Computed values

| crystal | space group | case | functional | remark | cell volume per atom [Å³ per atom] | experiment |
|---|---|---|---|---|---|---|
| intermetallic Fe₇Ni | Im-3m | +1.5% uniaxial strain along [110] | EAM (force field) | - | 11.8 | - |
| ZrN (zirconium nitride) | P6₃/mmc | - | AM05 | - | 11.8 | ZrN (Fm-3m): volume 11.99 Å³/atom (diffraction) |
| Ag6SnSb | Pmm2 | +1% biaxial strain in the (001) plane | DFT (PBEsol) | - | 18.5 | - |
| Ni₃Pb₂S₂ (nickel lead sulfide) | R-3m | -1% biaxial strain in the (0001) plane | PET-OMat-S (machine-learned potential) | - | 18.0 | unstrained Ni3Pb2S2 (R-3m): volume 17.51 Å³/atom (diffraction) |
| c-BP | - | - | PET-OMat-S (machine-learned potential) | - | 11.7 | volume 11.68 Å³/atom (diffraction) |
| ZrSi₄CGe₄ | Cm | - | PET-MAD-S 1.6 (machine-learned potential) | - | 19.7 | - |
| PbSnSSe | R3m | - | PET-MAD-S 1.6 (machine-learned potential) | - | 27.1 | - |
| CsMnCl3 | R-3m | +1.5% uniaxial strain along [1-100] | PET-OMat-S (machine-learned potential) | not the ground state | 29.5 | unstrained CsMnCl3 (R-3m): volume 27.94 Å³/atom (diffraction) |
| MgHfO₃ (magnesium hafnium oxide) | Pm-3m | - | DFT (PBE) | - | 13.5 | - |
| Bi₂RuFeO₆ (bismuth ruthenium iron oxide) | R3 | -1.6% uniaxial strain along [0001] | CHGNet 0.3.0 (machine-learned potential) | - | 13.0 | - |
| intermetallic NaZn₂ | Fd-3m | at 2.5 GPa | WC | - | 17.1 | - |
| In₃Al₃AsSb₅ | Pmm2 | -1% biaxial strain in the (001) plane | DFT (PBEsol) | - | 30.3 | - |
| Hg₄Te₃Se | P-43m | +1.6% uniaxial strain along [110] | DFT-LDA | - | 32.4 | - |
| Ga₄TeSe₃ | P3m1 | -2.25% uniaxial strain along [1-100] | PET-OMAD-S+D3(BJ) (machine-learned potential) | - | 23.8 | - |
| SnGeSe₂ | Pmn2₁ | Pm order with 100% unlike pairs | rev-vdW-DF2 | - | 25.3 | - |
| Ti3N2O3 | Cmcm | - | optB88-vdW | - | 11.6 | - |
| K₂ZrWSe₆ (potassium zirconium tungsten selenide) | P4/mmm | - | PET-MAD-S 1.6 (machine-learned potential) | - | 26.9 | - |
| Ti₂O₃ (titanium oxide) | R-3m | - | PBE+U | doubtful: it relaxed to a cell whose proportions differ from the given one's by over 8% | 22.6 | Ti2O3 (R-3c): volume 10.53 Å³/atom (diffraction) |
| MgZnSeTe | R3m | - | PET-OMAD-S (machine-learned potential) | - | 21.8 | - |
| AlSc₂N₃ (aluminum scandium nitride) | Immm | - | DFT (PBEsol) | - | 10.3 | - |
| intermetallic PtAgPb | Imma | - | EAM (force field) | doubtful: it relaxed to a cell whose proportions differ from the given one's by over 8% | 20.3 | - |
| La₂Au₂GeIn | P3m1 | +1% uniaxial strain along [1-100] | DFT (PBEsol) | - | 24.2 | - |
| PbGe₂C | P3m1 | - | rev-vdW-DF2 | - | 19.6 | - |
| LaScAl₂O₆ (lanthanum scandium aluminum oxide) | P4/mmm | - | SevenNet-l3i5 (machine-learned potential) | - | 10.3 | - |